PBEsol+D3 gives ZnMg₂CdO₄ (Pm) a volume per atom of 12.7 Å³ per atom.
PET-OMat-S (machine-learned potential) gives NiPt₂Ti₃Ge₃ (I-4m2) (under biaxial strain of +1.2% in the (001) plane) a volume per atom of 17.2 Å³ per atom.
PET-OMat-S (machine-learned potential) gives Ga₅P₂As₃ (Cm) a volume per atom of 22.6 Å³ per atom.
DFT-PBE predicts that double perovskite RuLa₂LiO₆ (under biaxial strain of -1.5% in the (100) plane) (remark: not the ground state) has a volume per atom of 12.4 Å³ per atom. Experimentally, unstrained RuLa2LiO6 (P21/c) has a volume of 12.20 Å³/atom (diffraction).